When Mo2NiPtTi8 (space group I4/mmm, #139) ((100) plane strained biaxially by -0.75%) is calculated with PET-OMAD-S (machine-learned potential), the volume is 15.1 Å³ per atom.
When SiWZr (space group Fmmm, #69) is calculated with DFT-PBEsol, the volume is 16.0 Å³ per atom.
We ran hybrid DFT (HSE06) on AgAlTi2 (space group P4/mmm, #123) and found that its volume is 16.4 Å³ per atom.
We ran mBEEF on thallium aluminum molybdate (TlAlMo2O8) (space group P-3m1, #164) and found that its volume is 17.1 Å³ per atom.
When BaFNiP (space group P4/nmm, #129) ((001) plane strained biaxially by -1.6%) is calculated with BEEF-vdW, the volume is 19.0 Å³ per atom.
When tetragonal silicon disulfide (space group I-42d, #122) is calculated with DFT (r2SCAN), the volume is 22.4 Å³ per atom. Experimentally, it has a volume of 21.34 Å³/atom (diffraction).
We ran DFT (r2SCAN) on L12 AlPt3 ((001) plane strained biaxially by -3.6%) and found that its volume is 14.2 Å³ per atom.
We ran optB88-vdW on Cu2Ni (space group P-3m1, #164) and found that its volume is 11.5 Å³ per atom.
When Mn2TaTi4V3 (space group Amm2, #38) (uniaxial strain ε = +1% along [100]) is calculated with r2SCAN+SOC, the volume is 14.5 Å³ per atom.
We ran EAM (force field) on Al3CoCuNi (space group P3m1, #156) and found that its volume is 13.3 Å³ per atom.
When AsAuCs2 (space group Cmcm, #63) (under 6 GPa) is calculated with MACE-MPA-0 (machine-learned potential), the volume is 30.5 Å³ per atom.
When ordered K0.5Li0.5BO2 (space group I-4, #82) is calculated with DFT (r2SCAN), the volume is 9.0 Å³ per atom.
We ran rSCAN on HfIrAg2 (space group P4/mmm) and found that its volume is 17.2 Å³ per atom.
When AgCu2Se4V (space group P-42m, #111) is calculated with DFT (r2SCAN), the volume is 24.0 Å³ per atom.
When Ga4NP2As (space group Pm) is calculated with hybrid DFT (HSE06), the volume is 18.4 Å³ per atom.
When Nb2W (space group P-3m1, #164) is calculated with PET-MAD-S 1.6 (machine-learned potential), the volume is 17.3 Å³ per atom.